Computed values

## monoclinic Si17C18 (Cm, no. 8)
DD-RSH-CAM results
calculated band gap: 2.90 eV

## tetragonal Cs3LiMgSe2I2 (I-4m2, no. 119)
HSE06 results
calculated band gap: 4.04 eV

## LuB3O6 (R3c)
G0W0 with spin-orbit coupling results
calculated band gap: 8.01 eV

## rhombohedral sodium bismuth telluride (NaBiTe2) (R-3m, no. 166)
HSE06 results
calculated band gap: 1.59 eV

## rhombohedral ordered CuGa0.4Al0.6O2 (R-3m, no. 166)
DD-r²SCANH with spin-orbit coupling results
calculated band gap: 3.37 eV

## orthorhombic thallium manganese indium telluride (TlMn2InTe4) (Ima2, no. 46)
HSE06 results
calculated band gap: 2.03 eV

## CaDy2Ta2WN6 (Pnma)
HSE06 results
remark: 4f levels left out
calculated band gap: 0.00 eV

## trigonal HfSeS (P3m1, no. 156)
HSE06 with spin-orbit coupling results
calculated band gap: 1.32 eV

## monoclinic calcium gold oxide (Ca2AuO3) (C2/m, no. 12)
HSE06 results
calculated band gap: 2.26 eV

## orthorhombic strontium yttrium hafnium nitride (SrYHf2N4) (Imma, no. 74)
r2SCAN results
calculated band gap: 0.00 eV

## cubic magnesium scandium oxide (MgSc2O4) (Fd-3m, no. 227)
an optimally tuned hybrid results
calculated band gap: 6.80 eV

## orthorhombic ordered LiGe0.5Si0.5ON (Pmn2_1, no. 31)
HSE06 results
calculated band gap: 2.93 eV

## tetragonal GeS2 (P4_2/nmc, no. 137)
HSE06 with spin-orbit coupling results
calculated band gap: 2.26 eV
lab value: GeS2 (phase not stated): band gap = 3.4 eV

## Hf2TiIr3Bi2Sb (I-4m2)
r2SCAN results
calculated band gap: 0.51 eV

## RhSiSe (P21/c)
r²SCAN+rVV10 results
calculated band gap: 0.75 eV

## K3NaMg2Si2O8 (C2)
HSE06 results
calculated band gap: 5.51 eV

## BaMg3GeN4 (Cm)
r2SCAN results
calculated band gap: 2.02 eV

## rhombohedral ordered KCdW0.75Mo0.25Te2Cl3 (R3, no. 146)
HSE06 results
calculated band gap: 1.50 eV

## tetragonal indium antimonide (InSb2) (P4/mmm, no. 123)
r²SCAN+rVV10 results
calculated band gap: 0.00 eV

## tetragonal In2Si2O7 (P4_12_12, no. 92)
HSE06 results
calculated band gap: 4.69 eV

## rhombohedral magnesium tungsten molybdenum nitride (MgWMo2N6) (R3m, no. 160)
r²SCANh results
calculated band gap: 1.57 eV

## cubic magnesium telluride (MgTe) (F-43m, no. 216)
HSE06 results
calculated band gap: 3.28 eV
lab value: band gap = 3.5 eV (quoted in the Experimental column of Table 1)

## Ag2GeTe3 (Cmc21)
r²SCANh results
calculated band gap: 0.75 eV
lab value: Ag2GeTe3 (phase not stated): band gap = 0.25 eV (electrical)

## Mg6In2N (P4/mmm)
r2SCAN results
calculated band gap: 0.00 eV